{"compound": "Hf₂Rh₂AsP", "space_group": "P-4m2", "method": "DD-RSH-CAM", "calculated smallest direct gap [eV]": 1.174}
{"compound": "BaRh₂Si", "space_group": "R-3m", "method": "hybrid DFT (HSE06)", "lowest optical phonon at the zone centre (negative if imaginary) [cm⁻¹]": 54.92}
{"compound": "RbKSb₂S₄", "space_group": "C2", "system": "-0.8% isotropic strain within the (001) plane", "method": "DFT (r2SCAN)", "calculated band gap [eV]": 1.91}
{"compound": "RuGa2", "space_group": "Fddd", "system": "at 3 GPa", "method": "DFT (LDA)", "volume [Å³/atom]": 13.4}
{"compound": "CaTaNbO6", "space_group": "Cm", "method": "DFT (r2SCAN)", "remark": "without LO-TO splitting", "highest zone-center phonon frequency [cm-1]": 863}
{"compound": "La2AuAg3", "space_group": "Pmm2", "system": "at 2 GPa", "method": "PET-OMat-S (machine-learned potential)", "remark": "without LO-TO splitting", "highest zone-center phonon frequency [cm-1]": 162}
{"compound": "wurtzite zinc sulfide", "space_group": "P6₃mc", "system": "uniaxial strain ε = +2.4% along [11-20]", "method": "DFT (LDA)", "volume [Å³/atom]": 19.1, "experiment": "unstrained ZnS (P63mc): volume = 19.81 Å³/atom (diffraction)"}
{"compound": "MgNiSi", "space_group": "P4/nmm", "method": "DFT-PBEsol", "remark": "without LO-TO splitting", "highest zone-center phonon frequency [cm-1]": 355}
{"compound": "TiAuGa", "space_group": "F-43m", "system": "at the lattice parameters of HfAuGa", "method": "DFT (r2SCAN)", "lowest optical phonon at the zone centre (negative if imaginary) [cm⁻¹]": 150.4}
{"compound": "InLa₂", "space_group": "Cmcm", "method": "HSEsol", "volume [Å³/atom]": 32.5}
{"compound": "MgCdZn2S4", "space_group": "Cm", "system": "+1.6% biaxial strain in the (001) plane", "method": "DFT (r2SCAN)", "static dielectric constant": 8.3}
{"compound": "MgZnS₂", "space_group": "Pna2₁", "system": "(001) biaxial strain, ε∥ = +1%, ε⊥ = 0", "method": "DFT-PBEsol", "static dielectric constant": 8.0}